Computed values

Co10Fe3Pt (No. 156), +2% biaxial strain in the (0001) plane, other dimensions held; PBEsol; magnetization M 1.71 Bohr magnetons per atom
MnCo3 (Pm-3m); LDA (remark: doubtful); magnetization M 0.03 Bohr magnetons per atom [expt.: Co0.75Mn0.25 (alloy, Fm-3m): saturation moment per atom 0.5 μB (magnetisation)]